{"compound": "CdZnSb3As", "space_group": "P41", "method": "r2SCAN meta-GGA", "atomic volume [Å3/atom]": 31.4}
{"compound": "Gd2RuN3", "space_group": "Immm", "method": "r2SCAN meta-GGA", "atomic volume [Å3/atom]": 13.6}
{"compound": "GaPO3ClF", "space_group": "P3", "method": "r2SCAN+rVV10", "atomic volume [Å3/atom]": 18.9}
{"compound": "Nb4N5", "space_group": "I4/m", "method": "r2SCAN meta-GGA", "atomic volume [Å3/atom]": 11.3, "lab value": "volume 11.28 Å³/atom (diffraction)"}
{"compound": "Fe2O3", "space_group": "C2/c", "method": "r2SCAN+U", "atomic volume [Å3/atom]": 11.1, "lab value": "Fe2O3 (R-3c): volume 10.09 Å³/atom (diffraction)"}
{"compound": "CoSbSe", "space_group": "P2_13", "method": "r2SCAN meta-GGA", "atomic volume [Å3/atom]": 18.1}
{"compound": "MgSi2C2", "space_group": "R-3m", "method": "HSE06 hybrid DFT", "atomic volume [Å3/atom]": 11.2}
{"compound": "GaRhO3", "space_group": "P6_3/mmc", "method": "r2SCAN meta-GGA", "atomic volume [Å3/atom]": 10.4}
{"compound": "BiP", "space_group": "C2/m", "method": "r2SCAN meta-GGA", "atomic volume [Å3/atom]": 30.1}
{"compound": "MnCu7", "space_group": "C2/m", "method": "r2SCAN meta-GGA", "atomic volume [Å3/atom]": 11.8}
{"compound": "Cu3AlS4", "space_group": "I-42m", "method": "r2SCAN meta-GGA", "atomic volume [Å3/atom]": 17.9}
{"compound": "GaSe", "space_group": "P-3m1", "method": "vdW-DF-cx", "atomic volume [Å3/atom]": 24.5, "lab value": "GaSe (P63/mmc): volume 24.24 Å³/atom (diffraction)"}
{"compound": "2H-LiTaSe2", "method": "HSE06 hybrid DFT", "atomic volume [Å3/atom]": 17.9}
{"compound": "LiZnBS3", "space_group": "Cc", "method": "r2SCAN meta-GGA", "atomic volume [Å3/atom]": 18.1}
{"compound": "TiNb4V3O10", "space_group": "C2/c", "method": "r2SCAN+U", "atomic volume [Å3/atom]": 11.1}
{"compound": "NaCl-type ZrS", "method": "r2SCAN meta-GGA", "atomic volume [Å3/atom]": 17.8, "lab value": "ZrS (P4/nmm): volume 19.88 Å³/atom (diffraction)"}
{"compound": "KZnCrO4F", "space_group": "P-1", "method": "r2SCAN meta-GGA", "atomic volume [Å3/atom]": 13.3}
{"compound": "BiAsO3", "space_group": "Pc", "method": "r2SCAN+D4", "atomic volume [Å3/atom]": 15.6}
{"compound": "CaBiMgSbO6", "space_group": "P2_1", "method": "HSE06 hybrid DFT", "atomic volume [Å3/atom]": 12.3}
{"compound": "MgAg6Cd", "space_group": "Fm-3m", "method": "r2SCAN meta-GGA", "atomic volume [Å3/atom]": 17.7}
{"compound": "Hf2BTe", "space_group": "P6_3/mmc", "method": "r2SCAN meta-GGA", "atomic volume [Å3/atom]": 18.7}
{"compound": "MgTiNbN3", "space_group": "P6_3mc", "method": "r2SCAN meta-GGA", "atomic volume [Å3/atom]": 10.0}
{"compound": "Hg2TeF5", "space_group": "Fmm2", "method": "r2SCAN+rVV10", "atomic volume [Å3/atom]": 16.4}
{"compound": "YbLu3AlSiO9", "space_group": "P2_1/c", "method": "r2SCAN meta-GGA", "atomic volume [Å3/atom]": 13.0}
{"compound": "Lu3O4F", "space_group": "C2/c", "method": "r2SCAN meta-GGA", "atomic volume [Å3/atom]": 13.8}
{"compound": "LuBiTe3", "space_group": "Fddd", "method": "r2SCAN meta-GGA", "atomic volume [Å3/atom]": 36.5}
{"compound": "Sb3BO6", "space_group": "P2_1", "method": "HSE06 hybrid DFT", "atomic volume [Å3/atom]": 22.1}
{"compound": "La2SnH", "space_group": "P4/nmm", "method": "DFT-LDA", "atomic volume [Å3/atom]": 24.2}
{"compound": "Cu2MgO4", "space_group": "Fd-3m", "method": "r2SCAN+U", "atomic volume [Å3/atom]": 10.2}
{"compound": "NbW3C3", "space_group": "Pm-3m", "method": "DFT (PBEsol)", "atomic volume [Å3/atom]": 11.4}
{"compound": "Ca2Y3Te4F2", "space_group": "P-3m1", "method": "r2SCAN+rVV10", "atomic volume [Å3/atom]": 25.2}
{"compound": "CoBe6B2", "space_group": "P-62m", "method": "r2SCAN meta-GGA", "atomic volume [Å3/atom]": 7.7}